DFT results

compound & symmetry & system & theory & theoretical smallest direct gap [eV] & experiment \\
\hline
MoW₃Se₈ & P6̄m2 & P = 2 GPa & HSE06@PBE & 1.984 & - \\
Ga₂BiLaO₆ & I4̄2m & - & DFT (PBEsol) & 2.559 & - \\
CuPt-ordered AlInP₂ & R3m & - & HSE06@PBE & 2.169 & In0.5Al0.5P (zincblende random alloy, F-43m): smallest direct gap = 2.6 eV (film, low-temperature optical absorption) \\
BiSbSeTe₂ & - & sheet, +1.5% in-plane biaxial strain & PBE0@PBE & 1.923 & - \\
In₃CaNaP₄ & P4̄3m & - & DFT (PBE) & 0.514 & - \\
ZrSc₂SrO₆ & R32 & - & PBE0 & 5.391 & - \\
B1 aluminum nitride & - & -1% (001) biaxial strain & GW (G0W0@LDA) & 7.105 & AlN (F-43m): smallest direct gap = 5.93 eV (film, spectroscopic ellipsometry) \\
Zn₃STe₂ & C222 & -2.4% (001) biaxial strain & HSE06@PBE & 1.997 & - \\